Relaxed structures from a DFT study of Cu on Mo's site in MoS2 (P63/mmc)

They can include metastable forms and reference structures, such as a clean host or a free molecule. Learned potentials proposed many of the starting structures, and made any amorphous part.

A periodic cell (CuMo17S36, charge -3, atomic moments summing to 1.7 μB), relaxed in r2SCAN+rVV10 with forces of up to 0.18 eV/Å left:
54
Lattice="9.5196 0 0 4.7598 8.2442 0 0 0 12.4361" pbc="T T T"
S 9.47 3.854 1.431
S 1.679 0.815 1.487
S 7.915 6.43 1.526
S 4.811 0.898 1.564
S 3.146 3.648 1.552
S 6.329 3.617 1.601
S 4.713 6.41 1.609
S 11.118 6.475 1.571
S 8.081 1.003 1.818
Cu 9.908 2.07 2.897
Mo 3.183 1.772 3.077
Mo 4.724 4.553 3.126
Mo 7.887 4.642 3.092
Mo 11.057 4.618 3.07
Mo 6.356 7.249 3.126
Mo 9.487 7.316 3.121
Mo 6.284 1.799 3.199
Mo 12.644 7.286 3.207
S 1.542 0.863 4.614
S 3.1 3.624 4.624
S 9.466 3.639 4.571
S 4.682 0.884 4.705
S 6.341 3.668 4.676
S 4.75 6.381 4.694
S 7.921 6.4 4.694
S 11.042 6.366 4.695
S 7.778 0.821 4.835
S 3.163 1.822 7.765
S 6.344 1.827 7.761
S 9.513 1.83 7.77
S 4.747 4.573 7.772
S 7.929 4.572 7.769
S 11.096 4.575 7.769
S 6.337 7.327 7.769
S 9.508 7.327 7.768
S 12.689 7.33 7.761
Mo 1.584 0.916 9.33
Mo 4.759 0.916 9.326
Mo 7.931 0.916 9.325
Mo 3.165 3.655 9.331
Mo 6.34 3.66 9.328
Mo 9.517 3.666 9.333
Mo 4.753 6.41 9.331
Mo 7.927 6.409 9.328
Mo 11.104 6.418 9.325
S 3.168 1.821 10.893
S 6.344 1.824 10.889
S 9.511 1.828 10.889
S 4.75 4.574 10.888
S 7.924 4.574 10.888
S 11.099 4.581 10.89
S 6.338 7.326 10.889
S 9.513 7.321 10.885
S 12.686 7.328 10.886

A periodic cell (CuMo17S36, charge -1, atomic moments summing to 1.6 μB), relaxed in r2SCAN+rVV10 with forces of up to 0.12 eV/Å left:
54
Lattice="9.5196 0 0 4.7598 8.2442 0 0 0 12.4361" pbc="T T T"
S 1.654 0.843 1.545
S 9.495 3.726 1.545
S 7.951 6.408 1.531
S 11.097 6.42 1.543
S 4.767 0.909 1.553
S 7.929 0.922 1.574
S 3.14 3.646 1.566
S 6.334 3.666 1.555
S 4.753 6.42 1.568
Cu 9.567 1.388 3.128
Mo 3.193 1.8 3.109
Mo 6.308 1.848 3.111
Mo 4.74 4.575 3.108
Mo 7.92 4.606 3.1
Mo 11.056 4.603 3.101
Mo 6.409 7.27 3.112
Mo 9.519 7.315 3.107
Mo 12.651 7.305 3.111
S 3.137 3.647 4.645
S 9.498 3.696 4.638
S 1.667 0.833 4.689
S 4.765 0.906 4.665
S 7.915 0.91 4.66
S 6.337 3.669 4.658
S 4.752 6.416 4.654
S 7.957 6.397 4.683
S 11.093 6.409 4.67
S 3.171 1.826 7.772
S 6.345 1.826 7.772
S 9.518 1.826 7.771
S 4.756 4.574 7.773
S 7.931 4.573 7.771
S 11.102 4.573 7.77
S 6.343 7.32 7.774
S 9.518 7.323 7.773
S 12.69 7.322 7.771
Mo 1.588 0.912 9.328
Mo 4.761 0.913 9.328
Mo 7.935 0.913 9.327
Mo 3.172 3.661 9.328
Mo 6.347 3.661 9.328
Mo 9.52 3.661 9.328
Mo 4.76 6.409 9.328
Mo 7.934 6.407 9.328
Mo 11.108 6.407 9.328
S 3.171 1.825 10.884
S 6.346 1.825 10.884
S 9.518 1.826 10.883
S 4.756 4.573 10.883
S 7.931 4.572 10.883
S 11.103 4.573 10.884
S 6.344 7.321 10.882
S 9.519 7.321 10.882
S 12.69 7.323 10.884

A periodic cell (CuMo17S36, charge -2, atomic moments summing to 2.5 μB), relaxed in r2SCAN+rVV10 with forces of up to 0.15 eV/Å left:
54
Lattice="9.5196 0 0 4.7598 8.2442 0 0 0 12.4361" pbc="T T T"
S 4.777 0.895 1.526
S 9.505 3.71 1.547
S 7.948 6.403 1.537
S 11.097 6.431 1.536
S 1.663 0.857 1.551
S 7.932 0.94 1.589
S 3.13 3.64 1.573
S 6.322 3.673 1.553
S 4.757 6.421 1.575
Cu 9.57 1.375 3.134
Mo 3.23 1.785 3.111
Mo 6.282 1.851 3.11
Mo 4.731 4.574 3.107
Mo 7.895 4.592 3.098
Mo 11.053 4.623 3.099
Mo 6.409 7.274 3.114
Mo 9.523 7.32 3.107
Mo 12.646 7.307 3.112
S 7.914 0.925 4.65
S 3.126 3.644 4.639
S 9.508 3.674 4.627
S 4.755 6.415 4.648
S 1.681 0.843 4.691
S 4.778 0.892 4.692
S 6.327 3.677 4.656
S 7.956 6.388 4.676
S 11.092 6.418 4.676
S 3.171 1.825 7.77
S 6.345 1.826 7.771
S 9.518 1.828 7.771
S 4.755 4.575 7.771
S 7.932 4.572 7.769
S 11.101 4.573 7.767
S 6.343 7.321 7.771
S 9.517 7.322 7.771
S 12.69 7.324 7.769
Mo 1.589 0.912 9.326
Mo 4.762 0.913 9.328
Mo 7.936 0.914 9.327
Mo 3.172 3.661 9.327
Mo 6.348 3.662 9.328
Mo 9.521 3.663 9.329
Mo 4.76 6.41 9.328
Mo 7.934 6.407 9.328
Mo 11.108 6.408 9.327
S 3.169 1.824 10.886
S 6.346 1.825 10.885
S 9.518 1.826 10.884
S 4.755 4.573 10.884
S 7.932 4.572 10.886
S 11.103 4.573 10.887
S 6.343 7.322 10.884
S 9.519 7.32 10.883
S 12.689 7.324 10.885

A periodic cell (CuMo17S36, charge -4, atomic moments summing to 0.7 μB), relaxed in r2SCAN+rVV10 with forces of up to 0.14 eV/Å left:
54
Lattice="9.5196 0 0 4.7598 8.2442 0 0 0 12.4361" pbc="T T T"
S 1.702 0.872 1.478
S 4.771 0.906 1.502
S 7.837 0.879 1.499
S 3.147 3.678 1.585
S 6.369 3.687 1.586
S 4.765 6.412 1.554
S 7.972 6.387 1.558
S 11.075 6.386 1.551
S 9.51 3.589 1.715
Cu 9.503 1.371 2.944
Mo 3.252 1.818 3.093
Mo 6.258 1.834 3.107
Mo 4.756 4.592 3.118
Mo 6.4 7.306 3.082
Mo 9.52 7.345 3.119
Mo 12.645 7.293 3.086
Mo 7.936 4.631 3.168
Mo 11.1 4.627 3.167
S 1.567 0.955 4.564
S 7.935 0.967 4.598
S 4.766 6.445 4.64
S 4.76 0.913 4.713
S 3.169 3.659 4.669
S 6.344 3.673 4.67
S 7.932 6.463 4.685
S 11.114 6.461 4.697
S 9.511 3.788 4.773
S 3.17 1.842 7.774
S 6.351 1.831 7.768
S 9.523 1.848 7.775
S 4.763 4.593 7.771
S 7.934 4.592 7.77
S 11.11 4.59 7.764
S 6.34 7.333 7.768
S 9.523 7.338 7.771
S 12.684 7.343 7.755
Mo 1.587 0.911 9.329
Mo 4.765 0.926 9.33
Mo 7.939 0.912 9.329
Mo 3.174 3.684 9.329
Mo 6.361 3.677 9.33
Mo 9.534 3.694 9.328
Mo 4.743 6.434 9.329
Mo 7.932 6.425 9.328
Mo 11.117 6.418 9.328
S 3.171 1.84 10.887
S 6.352 1.835 10.89
S 9.523 1.847 10.882
S 4.766 4.591 10.886
S 7.934 4.59 10.886
S 11.11 4.59 10.892
S 6.343 7.333 10.891
S 9.525 7.335 10.887
S 12.683 7.338 10.899

A periodic cell (CuMo17S36, charge -5), relaxed in HSE06 with forces of up to 0.15 eV/Å left:
54
Lattice="9.5196 0 0 4.7598 8.2442 0 0 0 12.4361" pbc="T T T"
S 1.658 0.827 1.518
S 9.478 3.788 1.502
S 4.786 0.896 1.572
S 6.328 3.628 1.615
S 3.158 3.656 1.578
S 4.717 6.421 1.619
S 7.934 6.42 1.558
S 11.101 6.45 1.575
S 7.972 0.941 1.749
Cu 9.904 2.051 2.946
Mo 3.203 1.789 3.09
Mo 4.734 4.567 3.123
Mo 7.893 4.636 3.094
Mo 11.081 4.627 3.085
Mo 6.371 7.264 3.106
Mo 9.498 7.315 3.122
Mo 6.27 1.806 3.175
Mo 12.63 7.277 3.178
S 9.467 3.619 4.549
S 1.531 0.887 4.562
S 3.124 3.64 4.619
S 6.339 3.668 4.648
S 4.705 0.889 4.687
S 4.752 6.402 4.655
S 7.924 6.404 4.663
S 11.053 6.375 4.683
S 7.775 0.825 4.784
S 3.177 1.834 7.802
S 6.341 1.836 7.794
S 9.513 1.831 7.811
S 4.759 4.565 7.795
S 7.923 4.568 7.805
S 11.102 4.571 7.806
S 6.332 7.329 7.82
S 9.51 7.329 7.813
S 12.684 7.328 7.807
Mo 1.603 0.948 9.335
Mo 4.771 0.941 9.332
Mo 7.91 0.935 9.329
Mo 6.336 3.65 9.334
Mo 3.186 3.66 9.333
Mo 9.513 3.667 9.336
Mo 4.742 6.377 9.333
Mo 7.93 6.393 9.333
Mo 11.101 6.404 9.33
S 6.33 7.326 10.844
S 3.181 1.835 10.865
S 6.343 1.832 10.87
S 9.509 1.827 10.857
S 4.758 4.568 10.873
S 7.919 4.569 10.863
S 11.105 4.576 10.859
S 9.512 7.329 10.851
S 12.682 7.33 10.856

A periodic cell (CuMo17S36, charge -1, net moment 2 μB), relaxed in DD-RSH-CAM with forces of up to 0.14 eV/Å left:
54
Lattice="9.5196 0 0 4.7598 8.2442 0 0 0 12.4361" pbc="T T T"
S 1.679 0.84 1.492
S 7.813 0.879 1.496
S 4.738 0.921 1.552
S 3.106 3.679 1.599
S 6.337 3.696 1.595
S 4.726 6.423 1.569
S 7.947 6.399 1.554
S 11.048 6.412 1.568
S 9.473 3.712 1.651
Cu 9.514 1.504 2.947
Mo 3.184 1.818 3.089
Mo 6.271 1.846 3.089
Mo 4.719 4.593 3.108
Mo 11.041 4.643 3.149
Mo 6.386 7.289 3.078
Mo 9.491 7.346 3.108
Mo 12.616 7.315 3.079
Mo 7.901 4.651 3.161
S 1.589 0.905 4.588
S 4.739 0.931 4.641
S 7.918 0.954 4.568
S 3.127 3.661 4.634
S 6.312 3.675 4.647
S 4.729 6.451 4.608
S 9.471 3.85 4.736
S 7.914 6.473 4.673
S 11.079 6.471 4.655
S 3.181 1.831 7.781
S 6.356 1.83 7.781
S 9.529 1.831 7.782
S 4.767 4.58 7.781
S 7.941 4.58 7.779
S 11.114 4.58 7.778
S 6.353 7.329 7.783
S 9.528 7.329 7.782
S 12.702 7.33 7.78
Mo 1.599 0.919 9.319
Mo 4.772 0.92 9.316
Mo 7.946 0.919 9.318
Mo 3.184 3.667 9.315
Mo 6.358 3.667 9.315
Mo 9.531 3.668 9.314
Mo 4.771 6.415 9.316
Mo 7.944 6.414 9.316
Mo 11.119 6.414 9.315
S 9.529 7.326 10.85
S 3.183 1.833 10.852
S 6.355 1.832 10.852
S 9.529 1.833 10.852
S 4.768 4.578 10.851
S 7.942 4.578 10.851
S 11.113 4.579 10.851
S 6.355 7.325 10.851
S 12.701 7.327 10.851

A periodic cell (CuMo17S36, charge -2, net moment 3 μB), relaxed in DD-RSH-CAM with forces of up to 0.13 eV/Å left:
54
Lattice="9.5196 0 0 4.7598 8.2442 0 0 0 12.4361" pbc="T T T"
S 1.694 0.852 1.543
S 4.785 0.904 1.544
S 7.89 0.912 1.567
S 3.12 3.651 1.607
S 6.33 3.682 1.587
S 9.51 3.74 1.585
S 4.75 6.427 1.596
S 7.96 6.397 1.561
S 11.089 6.429 1.567
Cu 9.558 1.55 3.057
Mo 3.246 1.776 3.109
Mo 6.289 1.849 3.107
Mo 4.733 4.581 3.113
Mo 7.89 4.614 3.123
Mo 11.055 4.646 3.124
Mo 6.42 7.274 3.106
Mo 9.524 7.332 3.115
Mo 12.64 7.312 3.109
S 1.664 0.875 4.641
S 7.923 0.933 4.618
S 3.126 3.647 4.625
S 6.325 3.676 4.644
S 4.752 6.433 4.624
S 4.786 0.906 4.678
S 9.511 3.756 4.673
S 7.952 6.412 4.67
S 11.095 6.441 4.665
S 3.174 1.838 7.791
S 6.348 1.838 7.792
S 9.521 1.839 7.791
S 4.758 4.588 7.79
S 7.934 4.585 7.788
S 11.104 4.586 7.787
S 6.346 7.335 7.792
S 9.521 7.336 7.792
S 12.693 7.337 7.79
Mo 1.591 0.925 9.328
Mo 4.764 0.927 9.329
Mo 7.938 0.927 9.329
Mo 3.175 3.673 9.327
Mo 6.35 3.674 9.327
Mo 9.523 3.675 9.327
Mo 4.763 6.422 9.327
Mo 7.936 6.42 9.327
Mo 11.111 6.42 9.327
S 3.173 1.839 10.865
S 6.349 1.839 10.865
S 9.522 1.839 10.865
S 4.758 4.586 10.863
S 7.934 4.585 10.864
S 11.106 4.586 10.865
S 6.347 7.333 10.864
S 9.521 7.333 10.863
S 12.693 7.335 10.865

A periodic cell (CuMo17S36, charge -3, net moment 2 μB), relaxed in DD-RSH-CAM with forces of up to 0.18 eV/Å left:
54
Lattice="9.5196 0 0 4.7598 8.2442 0 0 0 12.4361" pbc="T T T"
S 11.091 6.421 1.546
S 1.627 0.873 1.573
S 4.753 0.904 1.553
S 7.883 0.884 1.569
S 3.155 3.649 1.588
S 6.37 3.656 1.59
S 9.512 3.749 1.571
S 4.76 6.401 1.591
S 7.945 6.425 1.56
Cu 9.508 1.397 3.125
Mo 3.215 1.806 3.109
Mo 6.278 1.806 3.109
Mo 4.758 4.565 3.108
Mo 7.959 4.636 3.101
Mo 11.089 4.631 3.101
Mo 6.388 7.26 3.113
Mo 9.517 7.323 3.107
Mo 12.642 7.25 3.112
S 3.15 3.652 4.624
S 6.374 3.658 4.621
S 9.512 3.727 4.619
S 4.76 6.397 4.632
S 1.64 0.864 4.66
S 4.753 0.902 4.663
S 7.872 0.874 4.663
S 7.951 6.416 4.655
S 11.089 6.411 4.668
S 3.172 1.827 7.788
S 6.348 1.825 7.788
S 9.519 1.828 7.788
S 4.76 4.575 7.788
S 7.935 4.573 7.787
S 11.102 4.573 7.785
S 6.345 7.321 7.79
S 9.519 7.323 7.79
S 12.693 7.324 7.788
Mo 1.59 0.913 9.326
Mo 4.763 0.915 9.327
Mo 7.936 0.914 9.328
Mo 3.175 3.661 9.327
Mo 6.349 3.659 9.327
Mo 9.522 3.664 9.329
Mo 4.761 6.409 9.328
Mo 7.935 6.408 9.329
Mo 11.11 6.407 9.327
S 3.172 1.826 10.867
S 6.348 1.825 10.868
S 9.52 1.826 10.867
S 4.76 4.573 10.867
S 7.933 4.573 10.868
S 11.105 4.574 10.868
S 6.345 7.323 10.866
S 9.522 7.322 10.866
S 12.692 7.324 10.867

A periodic cell (CuMo17S36, charge -4, net moment 3 μB), relaxed in DD-RSH-CAM with forces of up to 0.25 eV/Å left:
54
Lattice="9.5196 0 0 4.7598 8.2442 0 0 0 12.4361" pbc="T T T"
S 4.773 0.911 1.542
S 7.976 6.413 1.536
S 1.666 0.882 1.552
S 7.879 0.885 1.595
S 3.198 3.683 1.58
S 6.367 3.667 1.583
S 9.524 3.702 1.559
S 11.098 6.407 1.552
S 4.77 6.469 1.598
Mo 3.257 1.837 3.101
Mo 6.292 1.819 3.105
Cu 9.837 1.968 3.098
Mo 4.775 4.602 3.102
Mo 7.919 4.641 3.102
Mo 11.141 4.629 3.103
Mo 6.455 7.293 3.1
Mo 9.522 7.32 3.102
Mo 12.617 7.318 3.105
S 1.657 0.886 4.639
S 7.868 0.881 4.628
S 3.198 3.681 4.625
S 6.368 3.669 4.621
S 9.521 3.702 4.644
S 4.772 6.469 4.608
S 4.77 0.909 4.663
S 7.975 6.412 4.667
S 11.097 6.408 4.654
S 3.177 1.836 7.794
S 6.339 1.828 7.786
S 9.519 1.834 7.79
S 4.76 4.584 7.791
S 7.933 4.577 7.793
S 11.1 4.575 7.788
S 6.335 7.326 7.79
S 9.522 7.332 7.795
S 12.694 7.333 7.79
Mo 1.59 0.92 9.322
Mo 4.764 0.923 9.324
Mo 7.934 0.927 9.322
Mo 3.176 3.67 9.322
Mo 6.346 3.659 9.322
Mo 9.521 3.662 9.322
Mo 4.759 6.417 9.323
Mo 7.93 6.42 9.322
Mo 11.116 6.413 9.322
S 7.932 4.577 10.85
S 9.521 7.329 10.85
S 3.175 1.835 10.854
S 6.341 1.828 10.86
S 9.52 1.833 10.853
S 4.761 4.583 10.853
S 11.099 4.574 10.856
S 6.336 7.327 10.855
S 12.695 7.332 10.855

A periodic cell (CuMo17S36, charge -5), relaxed in DD-RSH-CAM:
54
Lattice="9.5196 0 0 4.7598 8.2442 0 0 0 12.4361" pbc="T T T"
S 1.706 0.777 1.492
S 9.458 3.86 1.464
S 4.788 0.904 1.589
S 3.144 3.649 1.584
S 6.33 3.626 1.619
S 4.718 6.428 1.629
S 7.933 6.417 1.57
S 11.101 6.449 1.579
S 7.961 0.932 1.736
Cu 9.885 2.043 2.93
Mo 3.176 1.78 3.091
Mo 4.73 4.567 3.125
Mo 7.906 4.638 3.102
Mo 11.058 4.618 3.087
Mo 6.386 7.271 3.114
Mo 9.497 7.312 3.123
Mo 6.281 1.803 3.179
Mo 12.618 7.284 3.183
S 1.603 0.831 4.629
S 3.112 3.633 4.616
S 9.461 3.691 4.588
S 4.699 0.894 4.674
S 6.336 3.664 4.652
S 4.745 6.41 4.656
S 7.927 6.402 4.666
S 11.048 6.37 4.681
S 7.77 0.817 4.787
S 3.173 1.84 7.8
S 6.339 1.833 7.79
S 9.524 1.831 7.813
S 4.761 4.58 7.791
S 7.914 4.567 7.782
S 11.093 4.573 7.805
S 6.338 7.314 7.797
S 9.503 7.327 7.795
S 12.689 7.327 7.799
Mo 1.623 0.901 9.333
Mo 4.766 0.924 9.325
Mo 7.922 0.932 9.329
Mo 3.198 3.683 9.331
Mo 6.335 3.667 9.331
Mo 9.49 3.694 9.333
Mo 4.771 6.39 9.329
Mo 7.915 6.379 9.331
Mo 11.089 6.413 9.326
S 3.177 1.836 10.856
S 6.34 1.83 10.867
S 9.522 1.831 10.851
S 4.762 4.58 10.87
S 7.905 4.567 10.875
S 11.1 4.579 10.856
S 6.34 7.313 10.868
S 9.504 7.323 10.856
S 12.684 7.325 10.855

A periodic cell (CuMo17S36, charge -5), relaxed in DD-RSH-CAM with forces of up to 0.11 eV/Å left:
54
Lattice="9.5196 0 0 4.7598 8.2442 0 0 0 12.4361" pbc="T T T"
S 1.635 0.844 1.529
S 9.483 3.756 1.52
S 4.772 0.894 1.556
S 6.33 3.636 1.608
S 3.151 3.652 1.59
S 4.725 6.416 1.614
S 7.929 6.417 1.567
S 11.094 6.441 1.565
S 7.931 0.918 1.692
Cu 9.839 2.015 3.008
Mo 3.22 1.789 3.102
Mo 4.734 4.566 3.119
Mo 7.896 4.631 3.1
Mo 11.088 4.639 3.098
Mo 6.366 7.267 3.109
Mo 9.498 7.319 3.121
Mo 6.261 1.799 3.152
Mo 12.624 7.273 3.16
S 1.559 0.883 4.605
S 3.134 3.646 4.623
S 6.339 3.663 4.637
S 9.474 3.653 4.598
S 4.749 6.403 4.646
S 7.816 0.846 4.736
S 4.723 0.89 4.694
S 7.922 6.406 4.659
S 11.061 6.392 4.687
S 3.171 1.83 7.8
S 6.348 1.827 7.795
S 9.512 1.83 7.798
S 4.753 4.576 7.794
S 7.926 4.576 7.803
S 11.106 4.577 7.802
S 6.34 7.326 7.802
S 9.507 7.323 7.796
S 12.686 7.333 7.792
Mo 1.587 0.918 9.332
Mo 4.762 0.912 9.331
Mo 7.93 0.914 9.329
Mo 3.18 3.665 9.331
Mo 6.34 3.664 9.332
Mo 9.519 3.667 9.335
Mo 4.753 6.411 9.331
Mo 7.926 6.41 9.332
Mo 11.103 6.42 9.329
S 3.173 1.831 10.864
S 6.349 1.824 10.868
S 9.511 1.827 10.867
S 4.752 4.578 10.87
S 7.924 4.577 10.861
S 11.109 4.581 10.86
S 6.339 7.325 10.861
S 9.51 7.322 10.865
S 12.685 7.332 10.864

A periodic cell (CuMo17S36, charge -1, net moment 4 μB), relaxed in DD-RSH-CAM with forces of up to 0.21 eV/Å left:
54
Lattice="9.5196 0 0 4.7598 8.2442 0 0 0 12.4361" pbc="T T T"
S 1.664 0.862 1.493
S 4.737 0.912 1.547
S 7.816 0.879 1.495
S 3.108 3.676 1.602
S 6.342 3.687 1.599
S 9.483 3.71 1.635
S 4.729 6.417 1.569
S 7.935 6.407 1.566
S 11.052 6.412 1.568
Cu 9.488 1.566 2.934
Mo 3.191 1.811 3.094
Mo 6.269 1.825 3.091
Mo 4.722 4.586 3.109
Mo 6.365 7.312 3.079
Mo 9.493 7.347 3.111
Mo 12.62 7.314 3.081
Mo 7.912 4.643 3.155
Mo 11.053 4.644 3.151
S 1.573 0.931 4.59
S 7.918 0.957 4.575
S 3.13 3.661 4.637
S 6.319 3.667 4.641
S 4.73 6.445 4.611
S 4.74 0.922 4.653
S 9.481 3.832 4.736
S 7.904 6.471 4.661
S 11.083 6.472 4.659
S 3.181 1.829 7.781
S 6.357 1.829 7.781
S 9.529 1.83 7.782
S 4.768 4.579 7.78
S 7.941 4.578 7.779
S 11.115 4.578 7.779
S 6.354 7.328 7.782
S 9.528 7.327 7.782
S 12.703 7.329 7.781
Mo 1.599 0.918 9.318
Mo 4.773 0.918 9.316
Mo 7.946 0.918 9.318
Mo 3.185 3.666 9.315
Mo 6.359 3.666 9.315
Mo 9.532 3.667 9.314
Mo 4.772 6.414 9.316
Mo 7.944 6.412 9.315
Mo 11.12 6.413 9.315
S 9.529 7.325 10.849
S 3.183 1.832 10.851
S 6.355 1.831 10.851
S 9.529 1.832 10.852
S 4.768 4.577 10.851
S 7.942 4.577 10.851
S 11.114 4.578 10.851
S 6.356 7.325 10.851
S 12.702 7.325 10.851

A periodic cell (CuMo17S36, charge +1), relaxed in DD-RSH-CAM with forces of up to 0.12 eV/Å left:
54
Lattice="9.5196 0 0 4.7598 8.2442 0 0 0 12.4361" pbc="T T T"
S 7.972 6.406 1.522
S 1.687 0.81 1.565
S 4.787 0.919 1.57
S 7.995 0.986 1.631
S 3.119 3.648 1.591
S 6.304 3.699 1.564
S 9.458 3.734 1.584
S 4.752 6.431 1.578
S 11.095 6.418 1.575
Cu 9.621 1.427 3.087
Mo 3.201 1.807 3.111
Mo 6.315 1.907 3.108
Mo 4.716 4.594 3.109
Mo 7.865 4.628 3.115
Mo 11.016 4.595 3.116
Mo 6.451 7.245 3.098
Mo 9.52 7.328 3.107
Mo 12.659 7.318 3.103
S 1.675 0.817 4.636
S 4.788 0.917 4.643
S 8.01 0.995 4.564
S 3.122 3.649 4.633
S 4.754 6.437 4.629
S 11.099 6.43 4.641
S 6.303 3.698 4.659
S 9.459 3.763 4.662
S 7.965 6.417 4.693
S 3.173 1.838 7.79
S 6.345 1.839 7.79
S 9.52 1.841 7.79
S 4.754 4.588 7.791
S 7.931 4.588 7.79
S 11.104 4.588 7.787
S 6.346 7.334 7.791
S 9.52 7.337 7.791
S 12.692 7.337 7.788
Mo 1.59 0.927 9.322
Mo 4.764 0.927 9.324
Mo 7.938 0.929 9.321
Mo 3.174 3.676 9.321
Mo 6.349 3.678 9.321
Mo 9.522 3.677 9.32
Mo 4.761 6.426 9.323
Mo 7.936 6.424 9.322
Mo 11.11 6.423 9.321
S 3.171 1.84 10.855
S 6.348 1.841 10.854
S 9.519 1.842 10.853
S 4.754 4.589 10.853
S 7.931 4.588 10.853
S 11.103 4.589 10.855
S 6.345 7.336 10.854
S 9.521 7.335 10.854
S 12.689 7.338 10.854

A periodic cell (CuMo17S36, charge -2, net moment 1 μB), relaxed in DD-RSH-CAM with forces of up to 0.11 eV/Å left:
54
Lattice="9.5196 0 0 4.7598 8.2442 0 0 0 12.4361" pbc="T T T"
S 1.675 0.858 1.548
S 4.764 0.909 1.558
S 7.868 0.891 1.558
S 3.143 3.664 1.601
S 6.35 3.676 1.589
S 9.514 3.739 1.595
S 4.754 6.429 1.593
S 7.959 6.407 1.56
S 11.084 6.418 1.564
Cu 9.538 1.522 3.063
Mo 3.223 1.805 3.109
Mo 6.289 1.839 3.106
Mo 4.75 4.587 3.113
Mo 7.92 4.629 3.124
Mo 11.073 4.636 3.125
Mo 6.419 7.28 3.107
Mo 9.519 7.327 3.114
Mo 12.634 7.299 3.105
S 1.654 0.873 4.642
S 7.904 0.914 4.617
S 3.149 3.659 4.631
S 6.344 3.667 4.64
S 4.754 6.437 4.625
S 4.767 0.912 4.662
S 9.514 3.762 4.668
S 7.952 6.423 4.67
S 11.093 6.433 4.664
S 3.174 1.839 7.791
S 6.348 1.838 7.791
S 9.521 1.839 7.791
S 4.76 4.588 7.791
S 7.935 4.586 7.789
S 11.105 4.587 7.788
S 6.346 7.335 7.792
S 9.521 7.337 7.792
S 12.693 7.337 7.79
Mo 1.591 0.926 9.328
Mo 4.764 0.928 9.329
Mo 7.937 0.926 9.329
Mo 3.175 3.674 9.327
Mo 6.351 3.674 9.327
Mo 9.524 3.676 9.327
Mo 4.763 6.423 9.328
Mo 7.937 6.421 9.327
Mo 11.111 6.42 9.327
S 3.173 1.839 10.865
S 6.349 1.839 10.866
S 9.521 1.84 10.865
S 4.76 4.586 10.864
S 7.935 4.586 10.865
S 11.106 4.586 10.866
S 6.348 7.334 10.864
S 9.522 7.334 10.864
S 12.693 7.335 10.865

A periodic cell (CuMo17S36, net moment 1 μB), relaxed in DD-RSH-CAM:
54
Lattice="9.5196 0 0 4.7598 8.2442 0 0 0 12.4361" pbc="T T T"
S 1.712 0.822 1.51
S 7.82 0.858 1.512
S 4.761 0.909 1.565
S 3.155 3.683 1.603
S 6.356 3.689 1.603
S 4.762 6.444 1.58
S 7.981 6.369 1.57
S 11.069 6.377 1.582
S 9.504 3.655 1.664
Cu 9.523 1.479 2.972
Mo 3.21 1.829 3.102
Mo 6.294 1.839 3.104
Mo 4.752 4.604 3.119
Mo 6.441 7.309 3.085
Mo 9.519 7.322 3.121
Mo 12.618 7.322 3.092
Mo 7.925 4.614 3.177
Mo 11.083 4.606 3.163
S 1.626 0.893 4.603
S 7.918 0.925 4.593
S 4.764 6.472 4.615
S 4.76 0.918 4.652
S 3.178 3.664 4.655
S 6.328 3.671 4.667
S 9.496 3.807 4.744
S 7.944 6.449 4.683
S 11.1 6.441 4.665
S 3.174 1.839 7.793
S 6.348 1.838 7.793
S 9.521 1.838 7.793
S 4.761 4.59 7.792
S 7.934 4.588 7.79
S 11.107 4.587 7.79
S 6.347 7.337 7.793
S 9.521 7.336 7.793
S 12.694 7.337 7.791
Mo 1.591 0.927 9.328
Mo 4.764 0.927 9.327
Mo 7.938 0.927 9.327
Mo 3.177 3.676 9.325
Mo 6.351 3.676 9.325
Mo 9.524 3.675 9.324
Mo 4.764 6.425 9.326
Mo 7.937 6.422 9.325
Mo 11.112 6.422 9.325
S 3.175 1.841 10.86
S 6.347 1.841 10.86
S 9.52 1.841 10.861
S 4.761 4.588 10.859
S 7.935 4.586 10.859
S 11.107 4.587 10.859
S 6.349 7.334 10.86
S 9.521 7.334 10.859
S 12.692 7.335 10.86

A periodic cell (CuMo17S36, net moment 3 μB), relaxed in DD-RSH-CAM with forces of up to 0.17 eV/Å left:
54
Lattice="9.5196 0 0 4.7598 8.2442 0 0 0 12.4361" pbc="T T T"
S 1.687 0.836 1.512
S 7.856 0.869 1.512
S 4.762 0.91 1.578
S 3.137 3.658 1.609
S 6.366 3.667 1.603
S 9.509 3.724 1.64
S 4.751 6.395 1.57
S 7.957 6.399 1.569
S 11.086 6.406 1.577
Cu 9.525 1.523 2.982
Mo 3.191 1.8 3.107
Mo 6.322 1.821 3.103
Mo 4.752 4.575 3.119
Mo 6.379 7.284 3.091
Mo 9.522 7.336 3.119
Mo 12.664 7.297 3.093
Mo 7.953 4.637 3.161
Mo 11.058 4.631 3.157
S 1.614 0.892 4.612
S 4.766 0.919 4.639
S 7.937 0.93 4.606
S 3.155 3.648 4.649
S 4.753 6.421 4.631
S 6.348 3.65 4.652
S 9.508 3.847 4.734
S 7.929 6.459 4.675
S 11.114 6.461 4.665
S 3.174 1.838 7.793
S 6.348 1.837 7.793
S 9.521 1.838 7.794
S 4.761 4.587 7.793
S 7.933 4.587 7.793
S 11.107 4.587 7.792
S 6.347 7.336 7.795
S 9.521 7.336 7.794
S 12.694 7.336 7.793
Mo 1.591 0.927 9.329
Mo 4.765 0.927 9.327
Mo 7.938 0.927 9.328
Mo 3.177 3.674 9.326
Mo 6.352 3.674 9.326
Mo 9.524 3.675 9.326
Mo 4.764 6.422 9.327
Mo 7.937 6.421 9.327
Mo 11.112 6.422 9.326
S 3.175 1.84 10.861
S 6.347 1.839 10.861
S 9.521 1.841 10.862
S 4.76 4.586 10.86
S 7.935 4.586 10.86
S 11.106 4.587 10.861
S 6.348 7.333 10.86
S 9.521 7.335 10.86
S 12.693 7.334 10.861
